Computed values

When ScTaO4 (scandium orthotantalate) (No. 115) is calculated with PET-OMat-S (machine-learned potential), the mean atomic volume is 10.8 Å^3/atom.
We ran PET-OMat-S+D3(BJ) (machine-learned potential) on Be3 Cd1 S4 (No. 156) and found that its mean atomic volume is 16.3 Å^3/atom.
We ran GGA-PBE on Cs1 La1 S2 (No. 166) ((0001) in-plane biaxial strain of +2%) and found that its mean atomic volume is 33.9 Å^3/atom.
When Ba1 O6 Pb1 Zr2 (No. 123) is calculated with PET-MAD-S 1.6 (machine-learned potential), the mean atomic volume is 14.6 Å^3/atom.
When 2H-aluminium phosphide is calculated with PET-MAD-S 1.6+D3(BJ) (machine-learned potential), the mean atomic volume is 20.3 Å^3/atom.
When H2 Hf1 Mo1 O6 (No. 148) is calculated with GGA-PBE, the mean atomic volume is 9.2 Å^3/atom.
We ran PBE+D3(BJ) on HfSnI8 (P2) and found that its mean atomic volume is 40.0 Å^3/atom.
We ran PBE+D3(BJ) on ordered MoS0.25Se1.75 (No. 156) ((0001) in-plane biaxial strain of -2.4%) and found that its mean atomic volume is 18.7 Å^3/atom.
When B3 zinc(II) oxide is calculated with GGA-PBEsol, the mean atomic volume is 11.8 Å^3/atom. Experiment gives ZnO (P63mc) a volume of 11.80 Å³/atom (diffraction).
We ran GGA-PBEsol on BaCuO2 (barium cuprate) (No. 65) and found that its mean atomic volume is 14.9 Å^3/atom.
When Pt1 Rh1 (No. 166) ((10-10) in-plane biaxial strain of -4.5%) is calculated with GGA-PBEsol, the mean atomic volume is 13.7 Å^3/atom.
When Hg1 I2 N1 P1 (No. 38) is calculated with DFT-LDA, the mean atomic volume is 28.8 Å^3/atom.
When C2 Se2 Zn1 (No. 7) ((010) in-plane biaxial strain of -1.2%) is calculated with GGA-PBEsol, the mean atomic volume is 14.8 Å^3/atom.
We ran MACE-MPA-0 (machine-learned potential) on Al2 Co1 Cu9 (No. 164) (under 2.5 GPa) and found that its mean atomic volume is 12.0 Å^3/atom.
When 1H-CaAlSi is calculated with GGA-PBE, the mean atomic volume is 22.3 Å^3/atom.
We ran PBE+U on MnNi2Sn3O9 (C2/c) and found that its mean atomic volume is 11.9 Å^3/atom.
When I6 Pb1 Sn1 (No. 146) is calculated with MACE-MPA-0+D3(BJ) (machine-learned potential), the mean atomic volume is 41.5 Å^3/atom.
When ordered Al0.5Ga0.5 (No. 123) is calculated with DFT-LDA, the mean atomic volume is 16.3 Å^3/atom.
We ran rigid-ion Morse (force field) on Nd2 Ni1 O4 (No. 139) (under 6 GPa) (remark: not the ground state) and found that its mean atomic volume is 13.0 Å^3/atom. Experiment gives Nd2 Ni1 O4 (I4/mmm) at ambient pressure a volume of 12.96 Å³/atom (diffraction).
When ordered Mg0.75Hg0.25S0.25Te0.75 (No. 156) is calculated with GGA-PBE, the mean atomic volume is 32.0 Å^3/atom.
We ran GGA-PBEsol on Fe2 Mn1 Ni9 (No. 164) (+0.75% uniaxial strain parallel to [1-100]) and found that its mean atomic volume is 10.7 Å^3/atom.
We ran GGA-PBE on Ir1 Pt1 Si2 (No. 26) and found that its mean atomic volume is 14.9 Å^3/atom.
We ran r²SCAN on Cd1 Nb1 (No. 51) ((001) in-plane biaxial strain of -0.5%) and found that its mean atomic volume is 18.9 Å^3/atom.
When beta-carborundum (under 7.5 GPa) is calculated with PW91, the mean atomic volume is 10.2 Å^3/atom. Experiment gives SiC (F-43m) at ambient pressure a volume of 10.35 Å³/atom (diffraction).
We ran GGA-PBE on O6 Sn1 Sr1 Ti2 (No. 38) and found that its mean atomic volume is 12.8 Å^3/atom.
We ran GFN1-xTB (tight binding) on ordered In0.75Al0.25N (No. 6) and found that its mean atomic volume is 16.1 Å^3/atom.
We ran PET-OMat-S (machine-learned potential) on SmLa (R-3m) and found that its mean atomic volume is 35.4 Å^3/atom.
When InGaSb2 (P3m1) (-2% uniaxial strain along [1-100]) is calculated with PET-MAD-S 1.6+D3(BJ) (machine-learned potential), the mean atomic volume is 31.1 Å^3/atom.
When Heusler Ni2FeSi is calculated with GGA-PBEsol, the mean atomic volume is 10.9 Å^3/atom.
When NaTl-type LiCd is calculated with PBEsol+D3(BJ), the mean atomic volume is 16.8 Å^3/atom.
When As6 Ga1 In5 (No. 8) is calculated with MACE-MPA-0 (machine-learned potential), the mean atomic volume is 28.8 Å^3/atom.
We ran optB88-vdW on ordered Sc2Se0.5Te2.5 (No. 166) and found that its mean atomic volume is 29.3 Å^3/atom.